{"compound": "monoclinic HfTiGe2Si2", "space_group": "C2", "method": "PBEsol", "lattice parameter a [angstrom]": 4.995, "lattice parameter b [angstrom]": 8.542, "unit cell dimension c [angstrom]": 5.066, "ρ_calc [g cm⁻³]": 7.550, "average nearest-neighbor distance [angstrom]": 2.621, "conventional-cell β [°]": 119.5}
{"compound": "trigonal HgZn2S2Se", "space_group": "P3m1", "system": "gallium substitutional on mercury (next to 1 S and 3 Se), substitution level 1/6", "method": "PBE", "lattice parameter a [angstrom]": 3.992, "unit cell dimension c [angstrom]": 20.24, "average of the 4 shortest interatomic distances from the doping site [angstrom]": 2.475, "relative change in volume per atom [%]": -0.537}
{"compound": "monoclinic As2Se3", "space_group": "C2/m", "experimental value": "a = 13.37, b = 3.73, c = 9.31 Å (powder, diffraction, on the paper's own axes); As2Se3 (amorphous, glass): density = 4.64 g/cm³", "method": "PBE+D3(BJ)", "lattice parameter a [angstrom]": 13.24, "lattice parameter b [angstrom]": 3.749, "unit cell dimension c [angstrom]": 9.278, "ρ_calc [g cm⁻³]": 5.607, "average nearest-neighbor distance [angstrom]": 2.533, "conventional-cell β [°]": 96.02}
{"compound": "TiTaAl6", "space_group": "P4/mmm", "system": "W substituting for Ta, 1 in 4", "method": "r2SCAN", "lattice parameter a [angstrom]": 3.815, "unit cell dimension c [angstrom]": 8.516, "average of the 12 shortest interatomic distances from the doping site [angstrom]": 2.799, "relative change in volume per atom [%]": -0.868}
{"compound": "rhombohedral CsIO3", "space_group": "R3m", "system": "phosphorus substitutional on oxygen, substitution level 1/27", "method": "r2SCAN", "lattice parameter a [angstrom]": 6.743, "unit cell dimension c [angstrom]": 8.238, "mean distance between the dopant and the closest atom [angstrom]": 2.364, "relative change in volume per atom [%]": 4.018}
{"compound": "alpha-Li3N", "experimental value": "a = 3.648, c = 3.875 Å (293 K, powder X-ray diffraction), density = 1.27 g/cm³", "method": "PBEsol", "lattice parameter a [angstrom]": 3.608, "unit cell dimension c [angstrom]": 3.846, "ρ_calc [g cm⁻³]": 1.334, "average nearest-neighbor distance [angstrom]": 2.003, "shortest interatomic distance [angstrom]": 1.923}
{"compound": "IrSbS", "space_group": "Pmn21", "system": "B substituting for S, 1 in 8", "method": "LDA", "lattice parameter a [angstrom]": 3.782, "lattice parameter b [angstrom]": 4.879, "unit cell dimension c [angstrom]": 6.029, "average of the 4 shortest interatomic distances from the doping site [angstrom]": 2.384, "relative change in volume per atom [%]": -1.322}
{"compound": "HfTi3N4", "space_group": "R-3m", "system": "Sn substituting for Ti (site 2 of 2), 1 in 12", "method": "PBEsol", "lattice parameter a [angstrom]": 3.062, "unit cell dimension c [angstrom]": 29.72, "average of the 6 shortest interatomic distances from the doping site [angstrom]": 2.157, "relative change in volume per atom [%]": 2.189}
{"compound": "MgZnSe2", "space_group": "R3m", "method": "PBEsol", "lattice parameter a [angstrom]": 4.084, "unit cell dimension c [angstrom]": 20.13, "ρ_calc [g cm⁻³]": 4.242, "average nearest-neighbor distance [angstrom]": 2.473, "shortest interatomic distance [angstrom]": 2.441}
{"compound": "cubic TiWCu4", "space_group": "F-43m", "system": "tantalum substitutional on tungsten, Ta doping level: 25%", "method": "PBE", "lattice parameter a [angstrom]": 6.864, "average of the 16 shortest interatomic distances from the doping site [angstrom]": 2.897, "relative change in volume per atom [%]": 0.991}
{"compound": "TaGe2", "space_group": "P6222", "experimental value": "a = 4.948 Å (CrSi2 type), density = 11.28 g/cm³ (CrSi2 type, pycnometric)", "method": "PBEsol", "lattice parameter a [angstrom]": 4.944, "unit cell dimension c [angstrom]": 6.739, "ρ_calc [g cm⁻³]": 11.39, "average nearest-neighbor distance [angstrom]": 2.655, "shortest interatomic distance [angstrom]": 2.649}
{"compound": "monoclinic MoSeTe", "space_group": "Pm", "system": "bromine substitutional on selenium (site 1 of 4), substitution level 1/8", "method": "r2SCAN+D3(BJ)", "lattice parameter a [angstrom]": 6.132, "lattice parameter b [angstrom]": 3.389, "unit cell dimension c [angstrom]": 13.65, "average of the 3 shortest interatomic distances from the doping site [angstrom]": 2.724, "relative change in volume per atom [%]": 1.250}
{"compound": "Ag3In", "space_group": "Fmmm", "method": "PBEsol", "lattice parameter a [angstrom]": 5.810, "lattice parameter b [angstrom]": 5.823, "unit cell dimension c [angstrom]": 8.383, "ρ_calc [g cm⁻³]": 10.27, "average nearest-neighbor distance [angstrom]": 2.905, "mean nearest-neighbour (NN) distance of silver for a coordination number of 12 [angstrom]": 2.927}
{"compound": "Cd2SnO4", "system": "(010) film, about 10 Å thick", "method": "PBEsol", "lattice parameter a [angstrom]": 3.194, "lattice parameter b [angstrom]": 5.564, "average nearest-neighbor distance [angstrom]": 2.102, "vertical distance between the top and bottom atoms [angstrom]": 8.684}
{"compound": "PtTeSe", "system": "ultrathin sheet", "method": "PBEsol", "lattice parameter a [angstrom]": 3.840, "average nearest-neighbor distance [angstrom]": 2.578, "vertical distance between the top and bottom atoms [angstrom]": 2.671, "mean nearest-neighbour (NN) distance of tellurium for a coordination number of 3 [angstrom]": 2.621}
{"compound": "orthorhombic Hf3Ti3N4O6", "space_group": "Amm2", "system": "fluorine substitutional on oxygen (next to 1 Hf and 2 Ti), substitution level 1/18", "method": "r2SCAN", "lattice parameter a [angstrom]": 10.22, "lattice parameter b [angstrom]": 3.948, "unit cell dimension c [angstrom]": 10.14, "average of the 3 shortest interatomic distances from the doping site [angstrom]": 2.174, "relative change in volume per atom [%]": 0.501}